First-principles data

Crystal  Symmetry  Method  Remark  Result  expt.
calcium tungstate  P2/c, monoclinic  HSE06 hybrid DFT  -  theoretical least direct gap 5.30 eV; theoretical band gap with spin-orbit coupling 5.06 eV; density 6.16 g/cm³; energy above competing phases 26 meV/atom  CaWO4 (scheelite, I41/a): density = 6.1 g/cm³ (specific gravity)
Cu2CdGeTe2Se2  C2  HSE06+D3  -  theoretical least direct gap 0.95 eV; theoretical band gap with spin-orbit coupling 0.82 eV; density 6.09 g/cm³; energy above competing phases 9 meV/atom  -
BaAg2SnS4  I222  HSE06 hybrid DFT  -  theoretical least direct gap 1.88 eV; theoretical band gap with spin-orbit coupling 1.32 eV  band gap = 1.77 eV (orthorhombic, single crystal)
Tl$_{2}$Cu$_{2}$GeSe$_{4}$  Fmm2, orthorhombic  HSE06 hybrid DFT  -  theoretical least direct gap 0.81 eV; theoretical band gap with spin-orbit coupling 0.58 eV  -
SrCu$_{2}$GeS$_{4}$  I$\bar{4}$2m, tetragonal  HSE06 hybrid DFT  -  theoretical least direct gap 1.97 eV  -
Cd4TeSe3  I-42m  HSE06 hybrid DFT  -  theoretical least direct gap 1.46 eV; theoretical band gap with spin-orbit coupling 1.28 eV  -
Ti$_{2}$SnO$_{6}$  P$\bar{3}$1m, trigonal  HSE06 hybrid DFT  -  theoretical least direct gap 3.96 eV; theoretical band gap with spin-orbit coupling 3.47 eV  -
Sr3AlSb3  Cmce  DFT-LDA  -  theoretical least direct gap 0.39 eV; theoretical band gap with spin-orbit coupling 0.20 eV  band gap = 0.7 eV
BiSc$_{3}$S$_{6}$  P2$_{1}$/m, monoclinic  HSE06 hybrid DFT  -  theoretical least direct gap 2.45 eV; theoretical band gap with spin-orbit coupling 2.00 eV  -
BiAlTeCl$_{4}$  I$\bar{4}$, tetragonal  HSE06 hybrid DFT  -  theoretical least direct gap 2.87 eV  -
SrIn$_{2}$As$_{2}$  P6$_{3}$/mmc, hexagonal  r2SCAN+rVV10  -  theoretical least direct gap 0.08 eV  -
La$_{2}$Ta$_{2}$O$_{7}$Cl$_{2}$  C2/m, monoclinic  HSE06 hybrid DFT  -  theoretical least direct gap 4.58 eV; theoretical band gap with spin-orbit coupling 4.49 eV  -
Cs$_{2}$Mg$_{2}$W$_{3}$O$_{12}$  P2$_{1}$3, cubic  HSE06 hybrid DFT  -  theoretical least direct gap 6.40 eV; density 5.30 g/cm³; energy above competing phases -16 meV/atom  -
AgCuCdSnSe$_{4}$  I$\bar{4}$, tetragonal  HSE06 hybrid DFT  -  theoretical least direct gap 0.74 eV; theoretical band gap with spin-orbit coupling 0.64 eV; density 5.63 g/cm³; energy above competing phases 11 meV/atom  -
gallium antimonide  -  HSE06 hybrid DFT  -  theoretical least direct gap 0.77 eV; theoretical band gap with spin-orbit coupling 0.53 eV  band gap = 0.73 eV (298 K), band gap = 0.7 eV (cubic, 300 K)
MgAl$_{2}$Te$_{4}$  I$\bar{4}$, tetragonal  HSE06 hybrid DFT  -  theoretical least direct gap 2.98 eV  -
ordered Mg$_{0.2}$Cd$_{0.8}$O  R$\bar{3}$m, rhombohedral  HSE06 hybrid DFT  -  theoretical least direct gap 1.49 eV; theoretical band gap with spin-orbit coupling 1.48 eV  -
NaMgAs  P4/nmm, tetragonal  HSE06 hybrid DFT  -  theoretical least direct gap 1.80 eV; theoretical band gap with spin-orbit coupling 1.71 eV  -
AgHg$_{2}$AlSe$_{4}$  I$\bar{4}$2m, tetragonal  HSE06 hybrid DFT  -  theoretical least direct gap 0.95 eV; theoretical band gap with spin-orbit coupling 0.86 eV  -
MgCdZn$_{2}$Te$_{4}$  I$\bar{4}$2m, tetragonal  HSE06 hybrid DFT  -  theoretical least direct gap 2.21 eV  -
Ba$_{5}$Sb$_{2}$O$_{2}$  C2/m, monoclinic  HSE06 hybrid DFT  -  theoretical least direct gap 0.45 eV  -
KTiTaO$_{5}$  Pnma, orthorhombic  HSEsol  -  theoretical least direct gap 4.89 eV; density 5.24 g/cm³; energy above competing phases 27 meV/atom  -
silver selenate  Fddd, orthorhombic  HSE06 hybrid DFT  -  theoretical least direct gap 2.41 eV; theoretical band gap with spin-orbit coupling 2.16 eV  -
Ba$_{2}$CaTi$_{3}$O$_{9}$  P4/mmm, tetragonal  HSE06 hybrid DFT  -  theoretical least direct gap 3.50 eV  -
CaTm$_{2}$Ge$_{4}$O$_{12}$  P4/nbm, tetragonal  HSE06 hybrid DFT  4f levels left out  theoretical least direct gap 5.25 eV; theoretical band gap with spin-orbit coupling 5.20 eV  -
MgGeP2  I-42d  r2SCANh  -  theoretical least direct gap 2.18 eV; density 3.01 g/cm³; energy above competing phases 3 meV/atom  MgGeP2 (sphalerite, F-43m): band gap = 2.0 eV, density = 2.92 g/cm³ (298 K, X-ray)
Na$_{2}$GeSe$_{3}$  P2$_{1}$/c, monoclinic  HSE06 hybrid DFT  -  theoretical least direct gap 2.66 eV; theoretical band gap with spin-orbit coupling 2.61 eV; density 3.59 g/cm³; energy above competing phases -6 meV/atom  band gap = 2.6 eV (absorption edge in optical transmission); Na2GeSe3 (monoclinic, second modification): density = 3.76 g/cm³ (experimental density)
Pb3SnTe4  R-3m  HSE06 hybrid DFT  -  theoretical least direct gap 0.89 eV; theoretical band gap with spin-orbit coupling 0.12 eV  -
ordered Mg$_{0.75}$Zn$_{0.25}$Te  P$\bar{4}$3m, cubic  HSE06 hybrid DFT  -  theoretical least direct gap 2.77 eV; theoretical band gap with spin-orbit coupling 2.48 eV  -
Rb$_{2}$CrS$_{3}$  C2/c, monoclinic  HSE06 hybrid DFT  -  theoretical least direct gap 1.20 eV  -
C40 chromium disilicide  P6$_{2}$22, hexagonal  r2SCAN meta-GGA  -  theoretical least direct gap 0.79 eV  smallest direct gap = 0.67 eV (optical absorption)
Ca3CrN4  Pmn21  HSE06 hybrid DFT  -  theoretical least direct gap 2.97 eV; density 3.07 g/cm³; energy above competing phases 109 meV/atom  -